DFT results

[PBE] InBPAs in R3m: enthalpy of formation = 0.29 eV/atom
[GFN1-xTB (tight binding)] ordered Al0.2Ga0.8As in I-4: bulk elastic modulus = 51 GPa
[MACE-MPA-0 (machine-learned potential)] CrZrN2 in P-3m1 (remark: not the ground state): bulk elastic modulus = 189 GPa
[LDA] ScGe2SbTe5 in P3m1: enthalpy of formation = -0.41 eV/atom
[SevenNet-0 (machine-learned potential)] PdSmCd in P-62m: enthalpy of formation = -0.69 eV/atom
[PW91+U] ZrCoLa2O6 in P4/mmm, constrained to the La2CoTiO6 lattice: DOS within ~0.2 eV of EF = 0.270 states/eV per atom, spin polarisation near the Fermi level = -57.71 %, highest spin magnetic moment among all atomic sites = 2.608 Bohr magnetons
[PET-MAD-S 1.6 (machine-learned potential)] Si4Ge5C in R3m: lowest optical phonon frequency at Γ (imaginary shown as negative) = 61.21 cm^-1
[GFN1-xTB (tight binding)] ordered PbSe0.2Te0.8 in R-3m, -1.5% uniaxial deformation along [11-20]: ΔE vs. the undeformed cell = 1.125 meV/atom, uniaxial normal stress (compression negative) = -0.813 GPa
[PBEsol] manganese germanium nitride in P3m1, +2% biaxial strain parallel to (0001), zero out-of-plane strain (remark: not the ground state): total magnetic moment per atom = 0.72 μB/atom
[HSE06@PBE] TlLuPI in R3m: theoretical band gap Eg = 2.11 eV
[PBEsol] HfTa5C3Si3 in Cm: lattice constant a = 19.80 Å, unit-cell parameter b = 3.133 Å, unit cell dimension c = 5.535 Å, crystallographic density Dx = 11.96 g cm⁻³, average nearest-neighbor distance = 2.261 Å, β (conventional cell) = 103.2 degrees
[PBE] CdCu2GeO4 in P-3m1, constrained to the Cu2PbGeO4 lattice: average nearest-neighbor distance = 1.942 Å, avg. NN distance at the Cd site (6 neighbors) = 2.346 Å
[PBEsol] ZnMgGeO4 in Imma: cell volume per atom = 10.6 Å³/atom
[MEAM (force field)] fcc cobalt, -0.75% uniaxial deformation along [111]: cell volume per atom = 11.0 Å³/atom; vs lab value: unstrained Co (Fm-3m): volume = 11.13 Å³/atom (291 K, diffraction)
[PET-MAD-S 1.6 (machine-learned potential)] Al2InAsSb2 in I-4m2 (remark: without LO-TO splitting): top zone-centre optical mode = 337 cm^-1
[SevenNet-0 (machine-learned potential)] CdMgSiGeO6 in R3: cell volume per atom = 9.7 Å³/atom
[r²SCAN] FeB-type hafnium monosilicide: DOS within ~0.2 eV of EF = 0.194 states/eV per atom
[PBE] AlMnNd3S7 in P63: enthalpy of formation = -1.93 eV/atom
[LDA] Al2LaGe2 in P-3m1: DOS within ~0.2 eV of EF = 0.369 states/eV per atom
[PBEsol] vacancy-ordered double perovskite cesium zirconium iodide, (001) plane strained biaxially by +0.8%: crystallographic density Dx = 4.817 g cm⁻³, average nearest-neighbor distance = 3.119 Å, shortest I–neighbor distance in the first coordination shell = 2.842 Å, largest I–ligand distance in the first coordination shell = 2.850 Å, lattice strain perpendicular to the (001) planes = -0.822 %
[PBEsol] PbCdTe2 in R-3m: enthalpy of formation = -0.31 eV/atom
[PBE] CTi3O8 in R3m (remark: doubtful: it includes the strain energy of another functional's geometry): enthalpy of formation = -2.43 eV/atom
[PBE] awaruite (Ni3Fe): cell volume per atom = 11.1 Å³/atom; vs lab value: volume = 11.14 Å³/atom (diffraction)
[PBEsol] Zr3Hf3SiC2N3 in Cm: lattice constant a = 5.789 Å, unit-cell parameter b = 10.01 Å, unit cell dimension c = 5.749 Å, crystallographic density Dx = 9.566 g cm⁻³, average nearest-neighbor distance = 2.246 Å, β (conventional cell) = 109.7 degrees